Computed values

AlB₂N₂P (I-4m2)
functional: GGA-PBEsol
remark: without LO-TO splitting
highest zone-center phonon frequency: 937 cm⁻¹

tetragonal PbTiO₃ (P4mm)
functional: GGA-PBEsol
remark: without LO-TO splitting
highest zone-center phonon frequency: 675 cm⁻¹
expt.: highest zone-centre phonon = 794 cm⁻¹ (tetragonal, single crystal, A1(LO3) mode, Raman)

ZnBr2 (R-3m)
functional: PBE+D3(BJ)
remark: without LO-TO splitting
highest zone-center phonon frequency: 194 cm⁻¹

beta-brass (CuZn) (Pm-3m), +2% biaxial strain in the (111) plane
functional: SevenNet-0 (machine-learned potential)
remark: without LO-TO splitting
highest zone-center phonon frequency: 193 cm⁻¹

Hf2NbC2N (I4mm)
functional: PET-OMAD-S (machine-learned potential)
remark: without LO-TO splitting
highest zone-center phonon frequency: 640 cm⁻¹

MgCdSe₂ (P3m1)
functional: PET-OMAD-S (machine-learned potential)
remark: without LO-TO splitting
highest zone-center phonon frequency: 267 cm⁻¹

ScInN₂ (P4/nmm)
functional: MACE-MPA-0 (machine-learned potential)
remark: without LO-TO splitting
highest zone-center phonon frequency: 589 cm⁻¹

B2 TaMo, on the lattice of WMo
functional: GGA-PBEsol
remark: without LO-TO splitting
highest zone-center phonon frequency: 249 cm⁻¹

fluorite-type AuIn₂, at 4 GPa
functional: GGA-PBEsol
remark: without LO-TO splitting
highest zone-center phonon frequency: 136 cm⁻¹

InAuPtSn (P3m1)
functional: GGA-PBEsol
remark: without LO-TO splitting
highest zone-center phonon frequency: 185 cm⁻¹

TaW3 (Cmmm)
functional: GGA-PBEsol
remark: without LO-TO splitting
highest zone-center phonon frequency: 212 cm⁻¹

vacancy-ordered double perovskite Cs₂SnCl₆, at 4.5 GPa
functional: GGA-PBEsol
remark: without LO-TO splitting
highest zone-center phonon frequency: 318 cm⁻¹
expt.: Cs2SnCl6 (vacancy-ordered double perovskite, Fm-3m) at ambient pressure: highest zone-centre phonon = 308 cm⁻¹ (powder, Raman spectroscopy)

Sb₂AlP₃ (I-4m2)
functional: GGA-PBEsol
remark: without LO-TO splitting
highest zone-center phonon frequency: 423 cm⁻¹

Ni2In-type Mg₂Sn (P6₃/mmc)
functional: PET-OMAD-S (machine-learned potential)
remark: without LO-TO splitting
highest zone-center phonon frequency: 241 cm⁻¹
expt.: Mg2Sn (antifluorite, Fm-3m): highest zone-centre phonon = 221 cm⁻¹ (ceramic, 300 K, Raman spectroscopy)

niccolite (NiAs), at 8 GPa
functional: GGA-PBEsol
remark: without LO-TO splitting
highest zone-center phonon frequency: 326 cm⁻¹

InAlN₂ (R3m), +1.6% biaxial strain in the (0001) plane
functional: GGA-PBEsol
remark: without LO-TO splitting
highest zone-center phonon frequency: 704 cm⁻¹

LaIr2 (Fd-3m)
functional: GGA-PBEsol
remark: without LO-TO splitting
highest zone-center phonon frequency: 202 cm⁻¹

TiTaNbC₃ (I4mm)
functional: PET-OMAD-S (machine-learned potential)
remark: without LO-TO splitting
highest zone-center phonon frequency: 693 cm⁻¹

PtCu₂Al (P-3m1)
functional: GGA-PBEsol
remark: without LO-TO splitting
highest zone-center phonon frequency: 331 cm⁻¹

CdMgS₂ (R3m)
functional: GGA-PBEsol
remark: without LO-TO splitting
highest zone-center phonon frequency: 334 cm⁻¹

rock-salt BaS, at 1.5 GPa
functional: GGA-PBEsol
remark: without LO-TO splitting
highest zone-center phonon frequency: 157 cm⁻¹
expt.: BaS (Fm-3m) at ambient pressure: highest zone-centre phonon = 150 cm⁻¹ (infrared reflection TO mode)

delafossite CuInO₂
functional: GGA-PBEsol
remark: without LO-TO splitting
highest zone-center phonon frequency: 656 cm⁻¹
expt.: highest zone-centre phonon = 678 cm⁻¹ (3-layer polytype, powder, Raman)

zinc-blende GaAs, +2.4% uniaxial strain along [110]
functional: bond-order (force field)
remark: without LO-TO splitting
highest zone-center phonon frequency: 302 cm⁻¹
expt.: unstrained GaAs (F-43m): highest zone-centre phonon = 269 cm⁻¹ (far-infrared ellipsometry)

ZrW₃Al₂C₂ (P3m1)
functional: r²SCAN
remark: without LO-TO splitting
highest zone-center phonon frequency: 659 cm⁻¹

C (Fd-3m), at 12 GPa
functional: GGA-PBE
remark: without LO-TO splitting
highest zone-center phonon frequency: 1327 cm⁻¹
expt.: C (diamond, Fd-3m) at ambient pressure: highest zone-centre phonon = 1332 cm⁻¹ (single crystal, Raman)

TiMoN (I4₁md)
functional: PET-OMat-S (machine-learned potential)
remark: without LO-TO splitting
highest zone-center phonon frequency: 611 cm⁻¹

KTiS₂ (P-3m1)
functional: GGA-PBEsol
remark: without LO-TO splitting
highest zone-center phonon frequency: 394 cm⁻¹

TaW₂Nb (Pmmm), on the lattice of TaW2Mo
functional: GGA-PBEsol
remark: without LO-TO splitting
highest zone-center phonon frequency: 268 cm⁻¹

Sc₂In (P6₃/mmc)
functional: PET-OMAD-S (machine-learned potential)
remark: without LO-TO splitting
highest zone-center phonon frequency: 222 cm⁻¹

alpha-Sn (Fd-3m), +1% biaxial strain in the (001) plane
functional: GGA-PBE
remark: without LO-TO splitting
highest zone-center phonon frequency: 180 cm⁻¹
expt.: Sn (diamond cubic (alpha-Sn), Fd-3m): highest zone-centre phonon = 198 cm⁻¹ (film, 300 K, Raman spectroscopy)

rutile GeO₂ (P4₂/mnm)
functional: rigid-ion Morse (force field)
remark: without LO-TO splitting
highest zone-center phonon frequency: 975 cm⁻¹
expt.: highest zone-centre phonon = 870 cm⁻¹ (rutile, single crystal, B2g, Raman)

AgAl₆ (R-3)
functional: GGA-PBEsol
remark: without LO-TO splitting
highest zone-center phonon frequency: 293 cm⁻¹